We ran PET-MAD-S 1.6 (machine-learned potential) on Hf3TaWC5 (space group Imm2) and found that its volume is 11.6 Å³/atom.
We ran WC on the (001) surface of rock-salt SnTe (space group Fm-3m) (9.4 Å film) and found that its ionization energy is 4.19 eV.
When a slab model of the (100) surface of TaW (thickness ~11 Å, Mo replacing the outermost Ta atoms) is calculated with DFT (PBEsol), the work function is 4.12 eV.
We ran rev-vdW-DF2 on the (001) face of MnAs (space group Pnma) (d_slab = 8.9 Å) and found that its calculated band gap is 0.00 eV. In the lab, bulk MnAs (P63/mmc) shows a band gap of 0 eV (a metal, no gap).
When Pd2Si (space group Fm-3m) is calculated with DFT (PBE) (remark: doubtful: the average over energy may be far from the value at the Fermi level itself, and can even change the other way), the density of states within about 0.4 eV of the Fermi level is 0.453 states/eV per atom.
We ran DFT (PBEsol) on the (001) face of HfMo2Si6 (space group C222) (d_slab = 19.5 Å) and found that its work function is 4.30 eV.
When the (100) face of ordered Zr0.5Ti0.5O2 (space group C2/m) (d_slab = 5.1 Å) is calculated with revPBE (remark: doubtful: it includes the strain energy of another functional's geometry), the surface energy is 0.94 J/m2.
When the (11-20) face of ordered Cd0.5Zn0.5Se0.5Te0.5 (space group P3m1) (d_slab = 8.6 Å) is calculated with HSE06@PBE, the calculated band gap is 2.50 eV.
When Fe substituting for Al in TiCo2Al (space group P4/mmm) (25% Fe) is calculated with DFT-LDA, the net spin moment of the cell is 5.703 μB and the largest spin moment on one atom is 2.697 μB.
When the (11-20) face of LaAuGe (space group P6_3mc) (d_slab = 4.5 Å) is calculated with DFT (PBEsol), the calculated band gap is 0.00 eV.
When the (110) face of GaAs (d_slab = 12.1 Å) is calculated with rev-vdW-DF2, the calculated band gap is 0.87 eV. As measured, bulk GaAs (F-43m) has a band gap of 1.4 eV (300 K).
We ran PW91 on Sr2OsH6 (space group Fm-3m) and found that its mean electronic relative permittivity is 4.258, its long-wavelength refractive index (mean over directions) is 2.063 and its birefringence (extraordinary less ordinary index) is 0.000.